{"compound": "tetragonal Hf2Co2Cu intermetallic", "space_group": "P4/mbm", "method": "DFT-r2SCAN", "theoretical band gap [eV]": 0.0}
{"compound": "monoclinic KNaPuCl6 (potassium sodium plutonium chloride)", "space_group": "Cm", "system": "+3% biaxial (001) strain at constant perpendicular cell length", "method": "DFT-PBEsol", "net moment [μB/atom]": 0.4}
{"compound": "rhombohedral Ba3W2O9 (barium tungsten oxide)", "space_group": "R-3m", "system": "P = 1.5 GPa", "method": "DFT-HSE06", "volume [Å³/atom]": 14, "experimental value": "Ba3W2O9 (R-3c) at ambient pressure: volume 14.77 Å³/atom (diffraction)"}
{"compound": "La2GeBr2", "space_group": "R-3m", "method": "r²SCAN+rVV10", "energy of formation [eV/atom]": -1.9}